| Formula | Symmetry | Case | Functional | Remark | Result | experimental value |
|---|---|---|---|---|---|---|
| MgZnTe2 | No. 160 | - | PBEsol | without LO-TO splitting | ω_max(Γ) 266 cm^-1 | - |
| WRu2Ag | No. 40 | - | r2SCAN | - | formation energy from the elements 0.35 eV atom⁻¹ | - |
| NbWSiC3 | No. 156 | - | r2SCAN+SOC | - | density of states N(E) averaged over approximately EF ± 0.2 eV 0.402 states/eV per atom | - |
| Na2Cu2HfTe4 | No. 12 | - | r2SCAN | - | average volume per atom 25.7 Å³ per atom | - |
| SiSn | P63mc | +1% biaxial strain in the (0001) plane | GFN1-xTB (tight binding) | without LO-TO splitting | ω_max(Γ) 355 cm^-1 | - |
| LiTaPtZn | No. 216 | - | LDA | - | theoretical band gap 0.85 eV | - |
| ReAlGe | P4/nmm | on the lattice of ReAlSi | PBEsol | doubtful: the gap is so narrow that the bands may be crossed or inverted | theoretical band gap 0.11 eV | - |
| Ca2PdO4 | No. 65 | - | MACE-MPA-0 (machine-learned potential) | without LO-TO splitting | ω_max(Γ) 485 cm^-1 | - |
| SiGeN2O | No. 4 | - | HSE06+BSE | - | n(589 nm) with excitonic effects 1.999 | - |
| CaTiSb2 | No. 160 | - | PBEsol | without LO-TO splitting | ω_max(Γ) 229 cm^-1 | - |
| LaRu2SiAs | I4mm | at 4 GPa | r2SCAN | without LO-TO splitting | ω_max(Γ) 384 cm^-1 | - |
| CaTaGe | P4/nmm | - | PET-OMAD-S (machine-learned potential) | - | average volume per atom 21.3 Å³ per atom | - |
| Ag3AuTeSe | No. 8 | - | r2SCAN+D3(BJ) | - | average volume per atom 24.9 Å³ per atom | - |
| VPt3 | Pm-3m | - | r2SCAN | - | average volume per atom 14.8 Å³ per atom | volume = 14.49 Å³/atom (diffraction) |
| LuNbS4 | No. 88 | - | r2SCAN+D3(BJ)-ATM | doubtful | reciprocal of the direction-averaged inverse hole effective mass 0.968 mₑ | - |
| Ti3AlN4 | No. 221 | - | PET-OMAD-S (machine-learned potential) | - | transverse elastic wave velocity in the polycrystal 5.915 km s⁻¹; Debye temperature derived from elastic moduli 933.0 K | - |
| ZrV4Mo | No. 216 | - | r2SCAN | - | density 7.101 g/cc; avg. NN distance rNN 2.669 angstrom; a-axis lattice constant 7.151 angstrom; Mo-site bond length averaged over the 16 nearest neighbours 2.998 angstrom | - |
| HfCu2Zn | No. 123 | - | r2SCAN | doubtful | average electron speed at the Fermi level 4.400 10⁵ m/s | - |
| CaCd2Zn2S5 | No. 160 | - | HSE06 | - | theoretical band gap 2.42 eV | - |
| Sr2AlNbO6 | Fm-3m | -0.5% biaxial strain in the (110) plane | HSE06 | - | theoretical min. direct gap 4.503 eV | - |
| TaNiCu2 | P4mm | - | MACE-MPA-0 (machine-learned potential) | doubtful: it relaxed to a cell whose proportions differ from the given one's by over 8% | G_Hill 43.13 GPa; polycrystalline Young's modulus (Hill) 117.7 GPa; elastic tensor component C11 190.0 GPa; elastic tensor component C12 102.0 GPa; elastic tensor component C13 139.4 GPa; elastic tensor component C33 168.5 GPa | - |
| MnRhPtSn | No. 216 | - | PBEsol | - | density of states N(E) averaged over approximately EF ± 0.2 eV 0.735 states/eV per atom; average electron speed at the Fermi level 4.332 10⁵ m/s; degree of spin polarisation around EF -29.08 %; largest local spin magnetic moment μ_spin 3.859 μ_B | - |
| In4AlSb5 | No. 82 | - | HSE06 | - | theoretical min. direct gap 0.651 eV | - |
| SnGe3 | No. 160 | - | PBEsol+D3 | - | density of states N(E) averaged over approximately EF ± 0.2 eV 0.065 states/eV per atom | - |